Within DFT-PBE, Ti₃Mo₂C₅ in No. 166 is found to have a volume of 10.2 Å³/atom.
Within DFT-r2SCAN, BaCaTiO₄ in No. 82 is found to have a volume of 18.0 Å³/atom.
La₂MnGaO₆ in No. 87 was studied in DFT-PBE, where its volume equals 12.2 Å³/atom.
Within r2SCAN+rVV10, BeNiO₃ in No. 160 is found to have a volume of 8.8 Å³/atom.
Mn₂SiO₄ in No. 62 was studied in r2SCAN+U+rVV10, where its volume equals 11.5 Å³/atom. As measured, it has a volume of 11.62 Å³/atom (diffraction).
PH₃S in No. 2 was studied in r2SCAN+D4, where its volume equals 14.8 Å³/atom.
MnFeIn₂O₆ in No. 187 was studied in r2SCAN+U, where its volume equals 11.7 Å³/atom.
Within r2SCAN+rVV10, NaCu₃S₂ in No. 12 is found to have a volume of 15.9 Å³/atom.
Within DFT-r2SCAN, NiSnTe in No. 31 is found to have a volume of 21.6 Å³/atom.
Within DFT-r2SCAN, NaCaAl4 in P63mc is found to have a volume of 20.9 Å³/atom.
ZrVF₆ in No. 225 was studied in r2SCAN+U, where its volume equals 17.0 Å³/atom. In the lab, it shows a volume of 16.74 Å³/atom (diffraction).
Ag₂MnO₂ in No. 12 was studied in DFT-HSE06, where its volume equals 13.4 Å³/atom.